{"compound": "VSnS3Se", "space_group": "P2_1/m, No. 11", "system": "nanosheet, 1L nanosheet", "method": "r²SCAN+rVV10", "density of states within about 0.2 eV of the Fermi level [states/eV per atom]": 0.423, "spin polarisation near the Fermi level [%]": 62.65, "largest spin moment on one atom [μB]": 1.233}
{"compound": "PbCdTe2", "space_group": "R-3m, No. 166", "system": "neutral lead self-interstitial (Pb_{i}), 28 atoms/cell", "method": "r2SCAN", "remark": "doubtful", "density of states within about 0.4 eV of the Fermi level [states/eV per atom]": 0.221}
{"compound": "cubic AlP", "measured": "static permittivity 9.8 (compilation)", "method": "r2SCAN", "static dielectric constant": 9.5}
{"compound": "(100)-oriented La2SnS5 surface", "space_group": "Pbam, No. 55", "system": "film 4.0 angstroms in thickness", "method": "PBE", "mean distance to the nearest neighbour [Å]": 2.728, "distance between the film's outermost nuclei [Å]": 3.156, "shortest distance between two atoms [Å]": 2.630}
{"compound": "hexagonal Na3P", "space_group": "P63/mmc", "system": "(0001) surface, 17.7 Å film", "method": "HSE03", "calculated band gap [eV]": 0.86}
{"compound": "Sc2O3", "space_group": "C2/m, No. 12", "system": "substitutional nitrogen impurity at the oxygen site (N_{O}) (4-fold site), on 1 of 18 sublattice sites", "method": "PBEsol", "net spin moment of the cell [μB]": 1, "largest spin moment on one atom [μB]": 0.555}
{"compound": "(11-20)-oriented ordered ZnSe0.5Te0.5 surface", "space_group": "R3m, No. 160", "system": "film 8.4 angstroms in thickness", "method": "PBE", "electron affinity [eV]": 3.78}
{"compound": "FeNiB2", "space_group": "Amm2, No. 38", "method": "PBEsol", "magnetic moment [μB per atom]": 0.23}
{"compound": "Na2Cd3SeS3", "space_group": "R3m, No. 160", "method": "PBEsol", "calculated band gap [eV]": 1.18}
{"compound": "Fe", "system": "(001) thin film, ~13 Å thick", "method": "PBEsol", "density of states within about 0.2 eV of the Fermi level [states/eV per atom]": 1.174, "spin polarisation near the Fermi level [%]": -2.62, "largest spin moment on one atom [μB]": 2.843}
{"compound": "(010)-oriented BaAg2TiSe4 surface", "space_group": "I222, No. 23", "system": "film 3.7 angstroms in thickness", "method": "PBE", "calculated band gap [eV]": 1.47}
{"compound": "Ga5Al2As7", "space_group": "Cm, No. 8", "system": "neutral arsenic self-interstitial (As_{i}), 42 atoms/cell", "method": "PBEsol", "largest shift of a host atom [Å]": 1.293}
{"compound": "(010)-oriented FeSb2 surface", "space_group": "Pnnm, No. 58", "system": "film 16.3 angstroms in thickness", "method": "PBE", "mean distance to the nearest neighbour [Å]": 2.566, "distance between the film's outermost nuclei [Å]": 15.09, "shortest distance between two atoms [Å]": 2.547}
{"compound": "PdNi", "space_group": "P-3m1", "method": "LDA", "density of states within about 0.2 eV of the Fermi level [states/eV per atom]": 1.985, "mean Fermi velocity [10⁵ m/s]": 2.015, "spin polarisation near the Fermi level [%]": -74.08, "largest spin moment on one atom [μB]": 0.771}
{"compound": "TaWC", "space_group": "P3m1, No. 156", "system": "substitutional boron impurity at the carbon site (B_{C}), on 1 of 9 sublattice sites", "method": "PBE", "density of states within about 0.4 eV of the Fermi level [states/eV per atom]": 0.347}
{"compound": "Cr3TaCN3", "space_group": "P3m1, No. 156", "system": "substitutional phosphorus impurity at the carbon site (P_{C}), on 1 of 4 sublattice sites", "method": "LDA", "density of states within about 0.4 eV of the Fermi level [states/eV per atom]": 0.481, "net spin moment of the cell [μB]": 0.000, "largest spin moment on one atom [μB]": 0.000}
{"compound": "TiSi", "system": "(100) film, about 7 Å thick", "method": "PBEsol", "density of states within about 0.2 eV of the Fermi level [states/eV per atom]": 0.682}
{"compound": "Zr3Cl2F4", "system": "nanosheet", "method": "PBEsol+SOC", "electron affinity [eV]": 2.89}
{"compound": "(11-20)-oriented rhombohedral LiNbO3 surface", "space_group": "R3c, No. 161", "system": "film 7.8 angstroms in thickness", "method": "PBE", "mean distance to the nearest neighbour [Å]": 1.879, "distance between the film's outermost nuclei [Å]": 8.159, "shortest distance between two atoms [Å]": 1.769}
{"compound": "(10-10)-oriented AlCu surface", "space_group": "R-3m, No. 166", "system": "film 5.6 angstroms in thickness", "method": "PBE", "work function [eV]": 4.29}
{"compound": "chalcopyrite MgSiN2", "space_group": "I-42d", "system": "neutral Mg vacancy, 32-atom cell, from the pure elements", "method": "PBE+D3", "remark": "doubtful: it includes the strain energy of another functional's geometry", "formation energy [eV]": 5.94}
{"compound": "ordered Ge0.125Si0.875", "space_group": "R3, No. 146", "system": "substitutional gallium impurity at the germanium site (Ga_{Ge}), on 1 of 4 sublattice sites", "method": "LDA", "density of states within about 0.4 eV of the Fermi level [states/eV per atom]": 0.138}
{"compound": "Li4PtPdGa2", "space_group": "R3m, No. 160", "system": "substitutional germanium impurity at the gallium site (Ge_{Ga}) (next to 4 Li, 1 Pd and 3 Pt), on 1 of 8 sublattice sites", "method": "PBE", "density of states within about 0.4 eV of the Fermi level [states/eV per atom]": 0.327}
{"compound": "(11-20)-oriented NbVN2 surface", "space_group": "P3m1, No. 156", "system": "film 9.2 angstroms in thickness", "method": "PBE", "remark": "doubtful: it includes the strain energy of another functional's geometry", "surface energy [J/m²]": 1.51}